DFT results

* AlB2-type CrB₂, -1% biaxial strain in the (0001) plane: DFT (r2SCAN) density of states N(E) averaged over approximately E_F ± 0.2 eV 0.364 states/eV per atom, mean Fermi velocity ⟨v_F⟩ 3.510 10⁵ m/s, spin polarisation near the Fermi level 67.90 %, maximum local spin moment 2.081 μ_B; vs expt.: CrB2 (P6/mmm): ordered moment 0.5 μB (for Cr, in a cycloidal order, by neutron scattering, on a very thin sample)
* PtPd₂Te₃Se₃ (P3m1): DFT (PBEsol) density of states N(E) averaged over approximately E_F ± 0.2 eV 0.424 states/eV per atom